Simulation summary

Cu2MgGeSe3Te (Cm), on the lattice of MgCu2SiSe3Te by rVV10 -> computed band gap 0.00 eV
WVHf (P3m1), on the lattice of TiVW by HSE -> computed band gap 0.00 eV
ZnPt2TiLa (I-4m2), +1.5% biaxial strain in the (100) plane by HSE -> computed band gap 0.00 eV
SnTe (Cmcm) by optB88-vdW -> computed band gap 0.00 eV; vs expt.: SnTe (NaCl type, Fm-3m): band gap = 0.18 eV (at L)
Ga5InBAs7 (R3m) by vdW-DF2 -> computed band gap 0.00 eV
ZnCN2 (R-3m), -2.4% biaxial strain in the (11-20) plane, other dimensions held by HSE -> computed band gap 3.40 eV; vs expt.: unstrained ZnCN2 (I-42d): band gap = 4.32 eV (indirect gap)
ZnScY2 (P4mm) by r²SCAN -> computed band gap 0.00 eV
ordered Cd0.25Zn0.75S0.25Se0.75 (P3m1) by HSE -> computed band gap 1.87 eV
15R-ZnS, +1.6% biaxial strain in the (0001) plane, other dimensions held by r²SCAN -> computed band gap 2.64 eV; vs expt.: unstrained ZnS (phase not stated): band gap = 3.7 eV (0 K)
Al2BP2As (P3m1) by HSE -> computed band gap 1.76 eV
PdAu3 (Fmmm) by HSE -> computed band gap 0.00 eV
Pb2Te3 (R-3m) by HSE -> computed band gap 0.00 eV
ordered Si0.5Ge0.125Sn0.375 (Cm), -2% uniaxial strain along [100] by v2-sregTM -> computed band gap 0.00 eV
ordered InTe0.5S0.5 (Pmn21), +2.4% uniaxial strain along [001] by HSE (remark: doubtful: the k-points may have missed a band edge, or a crossing of bands) -> computed band gap 0.96 eV
α-SeO2, +1.5% shear strain between [110] and [001] by HISS -> computed band gap 5.86 eV
perovskite-type TaRbO3, on the lattice of KTaO3 by HSE -> computed band gap 3.49 eV